Calculated properties

r2SCAN meta-GGA gives the (1 1 0) surface of GeRu₂Si (#123) (film 8.3 angstroms in thickness) (remark: doubtful: it includes the strain energy of another functional's geometry) an E_surf of 1.47 J/m2.

rVV10 predicts that a free-standing 2D crystal of GeSSeSn (#6) (1 layer thick) (remark: doubtful) has an electron effective mass of 0.25 m₀.

DFT (PBE) gives the cobalt nickel silicide CoNi₃Si₄ (#6) a mean density of states in a window of roughly ±0.4 eV centred on E_F of 0.291 states/eV per atom.

DFT (PBEsol) predicts that a Mg_Hg center (site 2 of 2) in cadmium mercury selenide CdHg₃Se₄ (#111) (-0.5% (001) epitaxial strain, dopant fraction 1/12) (remark: doubtful) has a ΔE_sub of -1.96 eV.

r2SCAN meta-GGA predicts that the (0 1 0) surface of platinum nickel germanide PtNiGe₂ (#31) (film 5.6 angstroms in thickness) has an electron work function of 4.65 eV.

GFN1-xTB (tight binding) predicts that In2GaAl3P6 (Cm) has a longitudinal wave speed c_L in a polycrystal of 5.776 km/s, a polycrystalline transverse sound velocity of 3.106 km/s and a Θ_D (elastic) of 362.8 K.

r2SCAN meta-GGA gives the (112̄0) surface of GeSi (#164) (hydrogen-terminated film, 9.9 Å thick) a conduction band minimum below the vacuum level of 3.38 eV.

HSE06@PBE predicts that the (0 1 0) surface of Ge₂N₂O (#36) (film 11.7 angstroms in thickness) has a computed smallest valence-to-conduction band gap at the same k-point of 3.011 eV.

DFT (PBEsol) gives the sodium lithium niobium oxide NaLiNb₂O₆ (#146) a volume of 11.4 A^3/atom.

DFT (PBEsol) gives the (100) surface of TaZrCu (I4mm) (4.3 Å film) a computed bandgap energy of 0.00 eV.

vdW-DF gives the thallium indium sulfide Tl₃InS₄ (#97) a highest zone-center phonon frequency of the computed cell of 264.6 1/cm.

MACE-MPA-0 (machine-learned potential) predicts that the (11-20) surface of PtCoO2 (R-3m) (5.6 Å film) has an E_surf of 0.97 J/m2.

DFT (PBEsol) predicts that the (101̄1) surface of intermetallic PtCu₄ (#166) (film 6.8 angstroms in thickness) has an electron work function of 4.86 eV.

PET-OMat-S (machine-learned potential) predicts that MgCdZn2Se2S2 (Cm) has an E_f of -0.86 eV per atom.

SevenNet-0 (machine-learned potential) predicts that a V_O× center (next to 1 Cu and 1 Li) in lithium lanthanum copper oxide LiLa₄CuO₈ (#65) (28-atom supercell, elemental reference states) has a defect formation energy of 2.14 eV.

HSE06@PBE gives a free-standing 2D crystal of aluminum chloride AlCl₃ (#12) (1 layer thick) a conduction band minimum below the vacuum level of 1.79 eV.

DFT (PBE) gives a (110) surface slab of In₂SeTe (parent-cubic {100} orientation, with a thickness of about 9 Å) a computed bandgap energy of 0.00 eV.

DFT (PBEsol) predicts that the (010) surface of Hg4S2SeTe (Cm) (10.8 Å film) has a mean NN distance of 2.556 Å, a z_max − z_min of the slab's atomic positions of 9.533 Å and a minimum atomic pair distance r_min of 2.447 Å.

DFT (PBEsol) predicts that the (1 1 0) surface of intermetallic MoFePt₂ (#123) (film 3.8 angstroms in thickness) has an electron work function of 4.96 eV.

DFT (PBE) gives a (110) surface slab of intermetallic YCu (thickness ~7 Å, Sc replacing the outermost Y atoms) a mean density of states in a window of roughly ±0.2 eV centred on E_F of 1.090 states/eV per atom.

In the lab, InN (P63mc) shows a volume of 15.39 Å³/atom (diffraction). PBE+D3(BJ) gives zincblende InN a volume of 16.0 A^3/atom.

PBE+D3(BJ) predicts that the (112̄0) surface of intermetallic AgAl (#187) (film 10.4 angstroms in thickness) (remark: doubtful) has a mean density of states in a window of roughly ±0.2 eV centred on E_F of 0.294 states/eV per atom.

WC predicts that the (1 1 1) surface of intermetallic Pt₃Hg (#221) (film 11.5 angstroms in thickness) has a computed bandgap energy of 0.00 eV.

optB86b-vdW predicts that a V_In× center in orthorhombic InS (#58) (In-rich environment, 32 atoms per supercell) (remark: doubtful: it includes the strain energy of another functional's geometry) has a defect formation energy of 3.25 eV.

optB86b-vdW gives a free-standing 2D crystal of BiSSbTe₂ (#160) (1 layer thick) (remark: doubtful) an ionisation energy of 5.32 eV.

DFT (PBEsol) predicts that the (112̄0) surface of vanadium selenide VSe (#194) (film 5.5 angstroms in thickness) (remark: not the ground state) has an electron work function of 4.39 eV.

PBE+D3(BJ) predicts that a sheet of NbWS4 (Pm) (1 layer) has a mean density of states in a window of roughly ±0.2 eV centred on E_F of 0.486 states/eV per atom.

TPSS gives the (110) surface of HfZrO4 (I41/a) (5.4 Å film) a conduction band minimum below the vacuum level of 2.21 eV.

DFT (PBEsol) predicts that a V_Re× center in rhenium molybdenum oxide Re₂MoO₉ (#65) (24-atom simulation cell) has a mean density of states in a window of roughly ±0.4 eV centred on E_F of 0.311 states/eV per atom.

r²SCAN+rVV10 predicts that a V_W× center (next to 3 S and 3 Se) in SSeTe₂W₂ (#156) (24-atom simulation cell) (remark: doubtful: the moment doesn't fit the electron count, so bands are partly filled on this k-mesh) has a total magnetic moment per cell of 0.536 Bohr magnetons and a maximum local spin moment of 0.051 Bohr magnetons.

DFT (PBEsol) predicts that Al2Ga3BN6 (P3m1) has a volume of 10.0 A^3/atom.

DFT (PBEsol) predicts that the hafnium zirconium titanium nitride HfZrTi₆N₈ (#38) has a computed bandgap energy of 0.00 eV.